Computed values

Q: What does LDA give for wurtzite beryllium sulfide (at 8 gigapascals)?
A: The volume per atom is 13.0 Å3/atom.

Q: What does PBEsol give for Ca2AuGa3 [Cm] (-2.4% uniaxial strain along [001])?
A: The volume per atom is 20.3 Å3/atom.

Q: What does HSE06 give for MgFeGa [I4mm] (remark: not the ground state; doubtful)?
A: The volume per atom is 16.7 Å3/atom.

Task: estimate the r²SCANh result for Sr2OIBr [Ima2] ((100) in-plane biaxial strain of -0.75%).
Answer: volume per atom 29.8 Å3/atom

Task: estimate the PET-MAD-S 1.6 (machine-learned potential) result for Cs2PbCl2At2 [I4/mmm] (at 6 gigapascals).
Answer: volume per atom 36.3 Å3/atom

Task: estimate the PET-OMat-S (machine-learned potential) result for Al3AsSb2 [Imm2] (at 1.5 gigapascals).
Answer: volume per atom 27.1 Å3/atom

Task: estimate the PBEsol result for Ga6P4AsSb [P3m1].
Answer: volume per atom 21.8 Å3/atom

Q: What does LDA give for L12 NbRu3?
A: The volume per atom is 14.1 Å3/atom.

Q: What does PET-MAD-S 1.6 (machine-learned potential) give for NbRuAs [F-43m]?
A: The volume per atom is 17.6 Å3/atom.

Task: estimate the HSE06+D3(BJ) result for PtF2Br2 [Cmmm].
Answer: volume per atom 18.8 Å3/atom

Q: What does TPSS give for LaScZn2 [Fm-3m]?
A: The volume per atom is 22.4 Å3/atom.

Q: What does HSE06 give for Li2B2ZrO6 [R-3m]?
A: The volume per atom is 11.1 Å3/atom.

Q: What does PET-OMat-S (machine-learned potential) give for TiMo2Sb [Ama2]?
A: The volume per atom is 16.8 Å3/atom.

Q: What does PBEsol give for ordered Mg0.25Hg0.75Se0.25Te0.75 [Cm]?
A: The volume per atom is 32.7 Å3/atom.

Q: What does LDA give for CsCu2BiCl6 [R-3]?
A: The volume per atom is 30.5 Å3/atom.

In experiments on V3Sb (Pm-3n), the volume is 14.71 Å³/atom (diffraction).
Q: What does r2SCAN give for A15 V3Sb?
A: The volume per atom is 14.7 Å3/atom.

In experiments on Cu3SbS4 (I-42m), the volume is 19.49 Å³/atom (diffraction).
Q: What does LDA give for Cu3SbS4 [P-43m]?
A: The volume per atom is 18.4 Å3/atom.

Task: estimate the WC result for Pb2CdSn2S5 [R-3m].
Answer: volume per atom 24.1 Å3/atom

Task: estimate the r2SCAN result for Cs2YbCl4 [I4/mmm].
Answer: volume per atom 35.8 Å3/atom

Task: estimate the PBEsol result for NbMnFeSn [F-43m].
Answer: volume per atom 14.0 Å3/atom

Q: What does HSE06 give for L11 PtCu [R-3m] (+1.5% biaxial strain in the (11-20) plane)?
A: The volume per atom is 14.0 Å3/atom.

Q: What does r2SCAN give for Al2B2P3As [P3m1]?
A: The volume per atom is 16.5 Å3/atom.

Task: estimate the PET-OMat-S (machine-learned potential) result for Ga3NPAs [P3m1].
Answer: volume per atom 18.6 Å3/atom

Task: estimate the PET-MAD-S 1.6+D3(BJ) (machine-learned potential) result for KPbSb [P63mc].
Answer: volume per atom 37.0 Å3/atom

Task: estimate the r²SCAN+D4 result for Ba3Mg4O7 [Immm].
Answer: volume per atom 16.4 Å3/atom

Q: What does PBEsol give for Na2HgF5 [P4/mmm]?
A: The volume per atom is 17.8 Å3/atom.

Q: What does LDA give for Ba2SrSnO [P4/mmm]?
A: The volume per atom is 28.7 Å3/atom.

Q: What does PBEsol give for FrTl2NbS4 [I-42m]?
A: The volume per atom is 30.8 Å3/atom.

Q: What does PET-OMat-S (machine-learned potential) give for ordered Hf0.5Ti0.5NiGe [R3m]?
A: The volume per atom is 15.9 Å3/atom.

Task: estimate the HSE06 result for YAu2Ge2 [I4/mmm] (at 6 gigapascals).
Answer: volume per atom 18.7 Å3/atom

Task: estimate the HSE06 result for PdAu4Sn [C2/m] (+2.25% biaxial strain in the (010) plane).
Answer: volume per atom 18.0 Å3/atom

Task: estimate the r2SCAN result for CsTlSnCl5Br [Imm2].
Answer: volume per atom 31.0 Å3/atom